Simulation summary

formula  space group  case  experiment  theory  remark  result
hexagonal GaSnTi4  P-6m2, #187  -4.5% biaxial strain in the (11-20) plane  -  optB86b-vdW  -  DOS within ~0.2 eV of E_F 0.919 states/eV per atom; strain-induced change in total energy 57.16 meV atom⁻¹; direction-averaged in-plane stress σ_ip (positive for tension) -13.50 GPa
face-centered cubic Pd  -  -0.75% biaxial strain in the (111) plane  unstrained Pd (Fm-3m): plasma energy = 5.46 eV (Drude fit by eye to infrared optical constants), plasma energy = 6.5 eV (crystalline, Drude range up to 0.16 eV, damping 0.16 eV, optical), plasma energy = 6.5 eV (crystalline, Drude fit)  LDA  -  DOS within ~0.2 eV of E_F 2.238 states/eV per atom; average electron speed at the Fermi level 2.933 10⁵ m/s; Drude plasma energy ħω_p averaged over directions 7.406 eV; intraband plasma frequency ω_p (E ∥ ab) 7.533 eV; ħω_p,c 7.146 eV; (ρλ)_avg over directions 4.027 10⁻¹⁶ Ω m²
trigonal BaLaPd2Sb2  P-3m1, #164  -  -  vdW-DF3-opt2  -  DOS within ~0.2 eV of E_F 0.362 states/eV per atom
hexagonal BNi2  P63/mmc, #194  -  -  AM05  -  DOS within ~0.2 eV of E_F 0.621 states/eV per atom
TaNb4N5  Amm2  on the lattice of TaW4N5  -  HSE06  -  DOS within ~0.2 eV of E_F 0.024 states/eV per atom
TiWSe2Te2  P-6m2  on the lattice of NbWSe2Te2  -  rVV10  -  DOS within ~0.2 eV of E_F 0.436 states/eV per atom
tetragonal Al2CaGaSi  I4mm, #107  -  -  r2SCAN  -  DOS within ~0.2 eV of E_F 0.414 states/eV per atom
tetragonal Ba2Cu  I4/mmm, #139  on the lattice of Ba2Ag  -  r²SCAN+SOC  -  DOS within ~0.2 eV of E_F 0.950 states/eV per atom; average electron speed at the Fermi level 3.756 10⁵ m/s
orthorhombic HfSiTa  Fmmm, #69  -  -  PBEsol  -  DOS within ~0.2 eV of E_F 0.545 states/eV per atom; Hill shear modulus 123.0 GPa; E_VRH 302.1 GPa; Drude plasma energy ħω_p averaged over directions 3.985 eV; (ρλ)_avg over directions 14.26 10⁻¹⁶ Ω m²; Poisson's ratio (Hill) 0.228
tetragonal Ge2Ti2VZr  P-4m2, #115  -0.5% biaxial strain in the (001) plane  -  PBEsol  -  DOS within ~0.2 eV of E_F 0.857 states/eV per atom; strain-induced change in total energy 0.633 meV atom⁻¹; direction-averaged in-plane stress σ_ip (positive for tension) -1.345 GPa
cubic CTi  -  -1% uniaxial strain along [111]  -  LDA  -  DOS within ~0.2 eV of E_F 0.153 states/eV per atom; average electron speed at the Fermi level 5.335 10⁵ m/s; strain-induced change in total energy 1.317 meV atom⁻¹; tension-positive uniaxial stress -4.454 GPa
cubic CoGeMn2  F-43m, #216  -  -  WC  doubtful  DOS within ~0.2 eV of E_F 1.089 states/eV per atom; average electron speed at the Fermi level 1.318 10⁵ m/s; near-E_F spin polarization 43.48 %; maximum local spin moment 3.091 μ_B
tetragonal GaSiZr4  I422, #97  -  -  BEEF-vdW  -  DOS within ~0.2 eV of E_F 0.782 states/eV per atom
TaNb2Mo5  I4/mmm  -0.5% biaxial strain in the (001) plane  -  HSE06  -  DOS within ~0.2 eV of E_F 0.449 states/eV per atom; strain-induced change in total energy 1.315 meV atom⁻¹; direction-averaged in-plane stress σ_ip (positive for tension) -2.656 GPa
tetragonal CrO2Sb2Se3  I4/mmm, #139  -  -  LDA  -  DOS within ~0.2 eV of E_F 0.590 states/eV per atom; near-E_F spin polarization 41.70 %; maximum local spin moment 3.158 μ_B
Ta2W2Ag  I4/mmm  on the lattice of Ta2W2Ru  -  LAK  -  DOS within ~0.2 eV of E_F 0.705 states/eV per atom
tetragonal Ag2Ti  P4/nmm, #129  -  -  PBEsol  -  DOS within ~0.2 eV of E_F 0.536 states/eV per atom; Drude plasma energy ħω_p averaged over directions 4.937 eV; intraband plasma frequency ω_p (E ∥ ab) 4.944 eV; ħω_p,c 4.922 eV; (ρλ)_avg over directions 12.21 10⁻¹⁶ Ω m²; product of resistivity and electron mean free path in the ab plane 13.70 10⁻¹⁶ Ω m²
cubic GePdPt  F-43m, #216  -  -  r2SCAN  -  DOS within ~0.2 eV of E_F 0.480 states/eV per atom; average electron speed at the Fermi level 6.246 10⁵ m/s
monoclinic Ge2NbTi  P2/m, #10  on the lattice of HfTiGe2  -  r2SCAN  -  DOS within ~0.2 eV of E_F 0.525 states/eV per atom; average electron speed at the Fermi level 4.530 10⁵ m/s; Drude plasma energy ħω_p averaged over directions 4.590 eV; (ρλ)_avg over directions 13.09 10⁻¹⁶ Ω m²
ScHfZnCd  P4mm  on the lattice of ScHfZnIn  -  HSE06  -  DOS within ~0.2 eV of E_F 0.483 states/eV per atom; average electron speed at the Fermi level 4.638 10⁵ m/s
TaTiSi2As2  P4mm  on the lattice of TaVSi2As2  -  HSE06  -  DOS within ~0.2 eV of E_F 0.221 states/eV per atom
monoclinic Ag4ScY  C2/m, #12  +1.5% biaxial strain in the (010) plane  -  r²SCAN+SOC  -  DOS within ~0.2 eV of E_F 0.390 states/eV per atom; strain-induced change in total energy 3.153 meV atom⁻¹; direction-averaged in-plane stress σ_ip (positive for tension) 1.698 GPa
tetragonal AlW  P4/nmm, #129  on the lattice of WSi  -  r2SCAN  -  DOS within ~0.2 eV of E_F 0.434 states/eV per atom; average electron speed at the Fermi level 4.924 10⁵ m/s
rhombohedral BHf2Te  R-3m, #166  -  -  PBEsol  -  DOS within ~0.2 eV of E_F 0.419 states/eV per atom; average electron speed at the Fermi level 5.216 10⁵ m/s; Hill shear modulus 85.75 GPa; E_VRH 210.7 GPa; stiffness matrix element C11 239.2 GPa; stiffness matrix element C12 63.06 GPa